Calculations on Fe2Co2Ni3Pt (space group Fmmm) with EAM (force field) yield a volume of 11.4 Å³/atom.

With hybrid DFT (HSE06), we obtain for niobium rhenium molybdenum selenide (NbReMo$_2$Se$_8$) (space group No. 25) a density of states within about 0.4 eV of the Fermi level of 0.283 states/eV per atom.

Calculations on intermetallic AuCu (space group No. 59) with DFT (r2SCAN) yield a bulk modulus of 150 GPa. As measured, AuCu (alloy, Fm-3m) has a bulk modulus of 163 GPa ((C11+2C12)/3 from measured elastic constants).

With r2SCAN+SOC, we obtain for intermetallic Hf$_2$CuAl (space group No. 38) a density of states within about 0.2 eV of the Fermi level of 0.895 states/eV per atom and a mean Fermi velocity of 3.130 10⁵ m/s.

Calculations on intermetallic MgTiAg$_4$ (space group No. 65) with DFT (PBEsol) yield a density of states within about 0.2 eV of the Fermi level of 0.480 states/eV per atom.

With GW (G₀W₀@HSE06), we obtain for Ag$_2$InBS$_4$ (space group No. 82) (+3% isotropic strain within the (001) plane) a calculated smallest direct gap of 2.633 eV.

With HISS, we obtain for intermetallic MgRuGa (space group No. 47) a bulk modulus of 115 GPa.

With DFT (r2SCAN), we obtain for AlIn3Te4 (space group I422) (remark: doubtful: the cell and its end members may not have kept one structure) an energy of mixing from InTe and AlTe in the I4/mcm structure of 103.8 meV/atom.

With DFT (PBEsol), we obtain for magnesium zirconium oxide (Mg$_2$Zr$_3$O$_8$) (space group No. 12) a volume of 12.8 Å³/atom.

Calculations on TaW3 (space group P4/mmm) with DFT (PBEsol) yield a volume of 16.1 Å³/atom.

With WC, we obtain for intermetallic BaSrZnAg (space group No. 216) an energy of formation of -0.08 eV/atom.

Calculations on Cu$_2$Ni$_2$AgAuIn$_4$ (space group No. 8) with hybrid DFT (HSE06) yield a density of states within about 0.4 eV of the Fermi level of 0.340 states/eV per atom.

With DFT (r2SCAN), we obtain for intermetallic LaPt$_3$Cu$_2$ (space group No. 191) (same cell size and shape as LaNi$_3$Cu$_2$) a resistivity times mean free path, ρλ (along c) of 7.777 10⁻¹⁶ Ω m².

With evGW@r2SCAN, we obtain for AgGaTe2 (space group I-42d) (-2.25% uniaxial strain along [110], other dimensions held) a calculated band gap of 1.41 eV. In experiments on unstrained AgGaTe2 (chalcopyrite, I-42d), the band gap is 1.32 eV (298 K, direct).

With vdW-DF3-opt2, we obtain for CaLaS2 (space group P4/mmm) an energy of formation of -2.31 eV/atom.

With MACE-MPA-0 (machine-learned potential), we obtain for rhenium nickel boride (ReNiB$_2$) (space group No. 38) (remark: doubtful: it relaxed to a cell whose proportions differ from the given one's by over 8%) an energy of formation of -0.16 eV/atom.